compound, space group, case, theory, remark, result, experiment
GeSi7, Pmm2, at 4 GPa, PET-OMat-S (machine-learned potential), without LO-TO splitting, highest phonon wavenumber at q = 0 (without LO–TO splitting) 520 cm-1, -
willemite-II Si₃N₄, -, -, DFT-PBEsol, -, calculated band-gap energy 4.0 eV, Si3N4 (amorphous): band gap = 5.0 eV (298 K)
TiRh, Pm-3m, on the lattice of FeRh, AM05, -, DOS within ~0.2 eV of E_F 1.232 states/eV per atom; Fermi velocity averaged over the Fermi surface 3.815 10⁵ m/s, -
Al₅ScN₆, "R3, rhombohedral", +3% (11-20) biaxial strain, GLLB-SC, -, calculated smallest valence-to-conduction band gap at the same k-point 6.227 eV, -
BaPbSn2O6, P4/mmm, -, DFT-PBEsol, -, calculated band-gap energy 1.4 eV, -
Sb₂Te₃, -, two-dimensional crystal, DFT-PBEsol, -, ionization potential (IP) 4.9 eV, -
HgO, "Imm2, orthorhombic", -, DFT (LDA), doubtful: it includes the strain energy of another functional's geometry, formation enthalpy -0.4 eV per atom, "HgO (montroydite, Pnma): formation enthalpy = -21.7 kcal/mol (red form)"
rock-salt BaS, Fm-3m, -, DFT-PBEsol, without LO-TO splitting, highest phonon wavenumber at q = 0 (without LO–TO splitting) 147 cm-1, highest zone-centre phonon = 150 cm⁻¹ (infrared reflection TO mode)
Cd4HgSe2Te3, Imm2, +1% biaxial strain in the (100) plane, DFT-PBEsol, -, a-axis lattice constant 4.461 Å; lattice constant b 4.549 Å; c-axis lattice parameter 31.67 Å; mass per unit volume 6.154 g/cm3; nearest-neighbor distance averaged over all atoms 2.739 Å; shortest Hg–neighbor distance in the first coordination shell 2.814 Å, -
Ga₈CoEr₂, "P4/mmm, tetragonal", -, DFT-PBE, -, formation enthalpy -0.5 eV per atom, -
GaN, P-6m2, -, DFT-PBE, -, mass per unit volume 6.709 g/cm3; nearest-neighbor distance averaged over all atoms 2.185 Å; a-axis lattice constant 2.984 Å; c-axis lattice parameter 2.688 Å; minimum distance from Ga to any other atom 2.185 Å, "GaN (wurtzite, P63mc): density = 6.15 g/cm³"
Mo, I4/mmm, -, DFT (LDA), -, DOS within ~0.4 eV of E_F 0.938 states/eV per atom, -